How well do first-principles methods describe NiRh18Zn10B8 (P4/mbm)?

Volume: calculated: r2SCAN 12.05 Å³/atom | expt.: 12.07 Å³/atom (diffraction)